At the r2SCAN level, CuCdGaS3 (space group C222_1) shows an optical dielectric constant calculated with r2SCAN of 6.92.
According to r2SCAN, ZnC4O4·2H2O (space group C2/c) has an optical dielectric constant calculated with r2SCAN of 2.84.
According to r2SCAN, zinc-blende ZnSe (space group F-43m) has an optical dielectric constant calculated with r2SCAN of 6.40. In the lab, it shows an electronic permittivity of 5.9.
According to r2SCAN, La2ZnO4 (space group Pnma) has an optical dielectric constant calculated with r2SCAN of 3.88.